{"formula": "NaMnO2", "sg": "P-1", "xc": "DFT (r2SCAN)", "remark": "doubtful: it includes the strain energy of another functional's geometry", "formation energy per atom [eV per atom]": -2.11}
{"formula": "scheelite-type silver pertechnetate", "case": "+2% axial strain in the [001] direction", "xc": "DFT (PBEsol)", "direction-averaged hole mass mh (harmonic mean) [m_0]": 2.131}
{"formula": "Li2FeNi3O8", "sg": "R-3m", "case": "+3% axial strain in the [0001] direction", "xc": "DFT (PBEsol)", "remark": "doubtful", "avg. transverse strain εT [%]": -0.812}
{"formula": "PdPtGe", "sg": "Amm2", "xc": "DFT (PBEsol)", "unit-cell edge length a [Å]": 3.549, "unit-cell parameter b [Å]": 11.43, "c-axis length [Å]": 6.660, "D_calc [g/cm3]": 13.80, "average nearest-neighbor distance [Å]": 2.503, "min. Pd–1NN distance [Å]": 2.443}
{"formula": "SnSi2O6", "sg": "C2", "xc": "SevenNet-l3i5 (machine-learned potential)", "cell volume per atom [Å^3/atom]": 14.8}
{"formula": "Hf2Zr4CB5", "sg": "P3m1", "case": "-1% uniaxial strain along [0001]", "xc": "PET-OMat-S (machine-learned potential)", "cell volume per atom [Å^3/atom]": 14.2}
{"formula": "NbZrSi2O8", "sg": "P-4m2", "xc": "MACE-MPA-0 (machine-learned potential)", "lowest q = 0 optical phonon frequency ν_opt (minus sign if imaginary) [cm^-1]": -180.1}
{"formula": "copper indium telluride", "sg": "R-3m", "xc": "DFT (PBEsol)", "cell volume per atom [Å^3/atom]": 23.9, "expt.": "CuInTe2 (I-42d): volume = 29.33 Å³/atom (diffraction)"}
{"formula": "Ag2MnGeS4", "sg": "I-42m", "xc": "DFT (PBEsol)", "remark": "not the ground state", "cell volume per atom [Å^3/atom]": 18.3}
{"formula": "Mg4ZrSnO8", "sg": "P2/m", "case": "+4.5% (001) biaxial strain, out-of-plane dimension fixed", "xc": "HSE06@PBE", "computed band gap [eV]": 4.51}
{"formula": "GeSi5", "sg": "C2/m", "xc": "r2SCAN0", "computed smallest valence-to-conduction band gap at the same k-point [eV]": 1.797}
{"formula": "VBi2CrO6", "sg": "C2/c", "xc": "PBE+U", "net magnetic moment μ [μB/atom]": 0.50}